Computed values

When K₂NaMg₄Ga₄NH₂O₂F₂₄ [No. 1] is calculated with r²SCAN, the calculated smallest direct gap is 2.05 eV.
We ran HSEsol on defect chalcopyrite CdGa₂Te₄ [No. 82] and found that its calculated smallest direct gap is 1.99 eV, its crystallographic density Dx is 5.75 g/cm^3 and its energy above the convex hull of competing phases is -17 meV atom⁻¹. Experiment gives CdGa2Te4 (I-4) a density of 5.77 g/cm³ (defect chalcopyrite).
When Gd3Al5O12 [P-3m1] is calculated with HSE, the calculated smallest direct gap is 5.36 eV, the crystallographic density Dx is 5.84 g/cm^3 and the energy above the convex hull of competing phases is 252 meV atom⁻¹. Experiment gives Gd3Al5O12 (garnet, Ia-3d) an optical gap of 5.87 eV (UV/vis absorption) and a density of 5.95 g/cm³.
We ran r²SCAN on BiNbO₄ [No. 143] and found that its calculated smallest direct gap is 4.00 eV. As measured, BiNbO4 (P-1) has an optical gap of 3.36 eV (at an unstated temperature, by diffuse reflectance, on a polycrystal).
When Rb2LiSc3S6 [R3m] is calculated with HSE, the calculated smallest direct gap is 1.95 eV.
When Y₂O₂(O₂) [No. 14] is calculated with r2SCANh, the calculated smallest direct gap is 5.52 eV, the calculated Eg^SOC is 5.36 eV, the crystallographic density Dx is 5.53 g/cm^3 and the energy above the convex hull of competing phases is 58 meV atom⁻¹.
We ran HSE on Ca₂Si [No. 129] and found that its calculated smallest direct gap is 0.99 eV. Measurements on Ca2Si (Pnma) find a band gap of 0.9 eV (298 K).
We ran HSE on Ba₄HfIr₂O₁₂ [No. 166] and found that its calculated smallest direct gap is 2.05 eV.
When Hf₂SnO₆ [No. 29] is calculated with r2SCAN+rVV10, the calculated smallest direct gap is 2.89 eV.
We ran HSE on B5C2 [C2/c] and found that its calculated smallest direct gap is 3.97 eV.
We ran HSEsol on Li4HgS3 [P-4m2] and found that its calculated smallest direct gap is 2.20 eV, its crystallographic density Dx is 3.84 g/cm^3 and its energy above the convex hull of competing phases is 22 meV atom⁻¹.
We ran r²SCAN on Sc₃O₄ [No. 12] and found that its calculated smallest direct gap is 1.32 eV.
When Cs9MgI11 [P63] is calculated with HSE, the calculated smallest direct gap is 2.73 eV.
When YCo(BO₃)₂ [No. 13] is calculated with r2SCAN+U, the calculated smallest direct gap is 1.09 eV.
We ran r2SCAN+rVV10 on BPF₆ [No. 1] and found that its calculated smallest direct gap is 3.74 eV.
When MgTi(BO₃)₂ [No. 148] is calculated with r2SCAN+U, the calculated smallest direct gap is 3.50 eV.